Computed values

| Crystal | Space group | System | experimental value | Functional | Calculated band gap [eV] |
|---|---|---|---|---|---|
| Cu2HgGeS4 | I-42m | on the lattice of Cu2FeGeS4 | unstrained Cu2HgGeS4 (high-temperature orthorhombic, Pmn21): band gap = 1.6 eV | r2SCAN meta-GGA | 0.79 |
| Nb6AsP5 | Imm2 | - | - | DFT (PBE) | 0.00 |
| cubic barium zirconate | Pm-3m | applied [001]–[110] shear of +2.25% | unstrained BaZrO3 (Pm-3m): band gap = 5.1 eV (powder, UV-vis diffuse reflectance) | LAK | 3.70 |
| ordered W0.5Mo0.5Te2 | P-6m2 | - | - | HSEsol | 1.11 |
| Pt3Ni4 | C2/m | moments aligned ferromagnetically | - | r2SCAN meta-GGA | 0.00 |
| ScLuAl2Se6 | P21/c | - | - | rVV10 | 0.50 |
| Al2O3 (alumina) | R-3 | applied [1-100]–[0001] shear of +3% | unstrained Al2O3 (phase not stated): band gap = 8.7 eV | B3LYP | 8.08 |
| ordered Hf0.5Zr0.5GeO4 | Pmmm | (001) in-plane biaxial strain of +2% | - | r2SCAN0 | 3.32 |
| GeSi2O6 | C2 | +1.5% uniaxial deformation along [010] | - | DFT-LDA | 5.19 |
| Sr2OI2 | Cmmm | - | - | r2SCAN+D3(BJ) | 2.95 |
| VSnS4 | Imma | - | - | r2SCAN meta-GGA | 0.00 |
| YScO3 (yttrium scandate) | R-3c | at the lattice parameters of BiScO3 | YScO3 (amorphous): band gap = 6.0 eV (film) | WC | 3.53 |
| rutile HfO2 | P42/mnm | +2.4% biaxial strain in the (001) plane | unstrained HfO2 (phase not stated): band gap = 5.8 eV (approximate) | DFT (PBE) | 3.76 |
| ordered In0.25Ga0.25Al0.5Sb | Cm | -0.5% uniaxial deformation along [001] | - | RPBE | 0.60 |
| trirutile cobalt antimonate | - | - | optical gap = 1.82 eV (powder, UV-visible spectroscopy) | DFT (PBEsol) | 0.00 |
| ordered Mg0.5Zn0.5O | Pmn21 | - | Mg0.5Zn0.5O (alloy): band gap = 4.5 eV (film) | HSE06 hybrid DFT | 3.34 |